First-principles data

| Crystal | Space group | System | Functional | Remark | Calculated band gap [eV] | measured |
|---|---|---|---|---|---|---|
| B1 Ca2 F1 N2 | Pnma, #62 | - | HISS | - | 4.8 | - |
| Ag5 Mg1 | Amm2, #38 | - | r2SCAN meta-GGA | - | 0.0 | - |
| Al3 Au2 Cu1 Hf3 (101̄0) | P6̄2m, #189 | film 11.6 angstroms in thickness | r2SCAN meta-GGA | - | 0.0 | - |
| Au5 Cu1 (010) | Amm2, #38 | film 7.1 angstroms in thickness | HSE06 hybrid DFT | - | 0.0 | - |
| Au1 Bi2 Cu3 Sn2 (112̄0) | P3m1, #156 | film 6.4 angstroms in thickness | HSE06 hybrid DFT | - | 0.0 | - |
| thortveitite-type manganese(II) pyroarsenate (110) | - | film 15.7 angstroms in thickness | HSE12 | not the ground state | 3.7 | - |
| As1 Se1 Y1 | Pnma, #62 | - | mTASK | - | 0.0 | - |
| Co1 Ge3 La1 (100) | I4mm, #107 | film 8.6 angstroms in thickness | HSE06 hybrid DFT | - | 0.0 | bulk Co1 Ge3 La1 (I4mm): band gap = 0 eV (a metal, no gap) |
| Mg1 Rh2 | - | (10-10) film, approximately 13 Å thick, with Cd on the outermost Mg sites | vdW-DF-C09 | - | 0.0 | - |
| Rh3Ni4 | - | (001) film, about 12 Å thick ({100} on the underlying cubic axes), with Ir for the outermost Rh | HISS | - | 0.0 | - |
| ordered In₀.₇₅Al₀.₂₅Sb | C2/m, #12 | - | DFT-LDA | - | 0.0 | - |
| cristobalite silicon dioxide (101) | P4₁2₁2, #92 | film 8.2 angstroms in thickness | GW (G0W0 from r²SCAN) | - | 9.3 | bulk SiO2 (hexagonal, P3121): band gap = 8.9 eV (direct) |
| Be3 Cd2 Se3 Te3 Zn1 | P31m, #157 | - | TPSSh | - | 2.2 | - |
| platinum monoboride (112̄0) | P3̄m1, #164 | film 6.1 angstroms in thickness | HISS+SOC | - | 0.0 | - |
| PtBiSb | P213 | (001) surface, 6.6 Å film | GAM | - | 0.0 | - |
| Hf3 P1 Te3 (010) | P2₁/m, #11 | film 5.7 angstroms in thickness | r²SCAN+SOC | - | 0.0 | - |
| In1 Sb1 Se3 | P3m1, #156 | sheet, 1L | r²SCAN+D3(BJ)-ATM | - | 1.0 | bulk In1 Sb1 Se3 (α, orthorhombic): band gap = 1.1 eV |
| MgSbSe2Br | - | (110) film, about 11 Å thick (on the ordered crystal's own axes), with Cl for the outermost Br | HSE06 hybrid DFT | - | 2.3 | - |
| C3 Ti2 Zr1 | I4/mmm, #139 | - | HSE06 hybrid DFT | - | 0.0 | - |
| Cu1 Mg1 P1 (112̄0) | P6₃mc, #186 | film 5.9 angstroms in thickness | DFT (PBEsol) | doubtful: the cells may differ in a second way, such as a distortion that only some of them made, so their differences needn't come from the stated change | 1.2 | - |
| I2 Pd1 Te1 | P2₁/m, #11 | sheet, 2 ML | rev-vdW-DF2 | doubtful: the gap is so narrow that the bands may be crossed or inverted | 0.1 | - |
| Ag5Al6 | C2/m | (100) surface, 9.3 Å film | DFT (PBEsol) | - | 0.0 | - |
| Ag2CdGeS4 | I-42m | (100) surface, 13.9 Å film | HSE06 hybrid DFT | - | 1.7 | bulk Ag2CdGeS4 (Pna21): band gap = 2.32 eV (UV/vis/NIR diffuse reflectance) |
| As1 Ga2 N1 (112̄0) | R3m, #160 | film 5.4 angstroms in thickness | DFT (PBEsol) | - | 0.3 | - |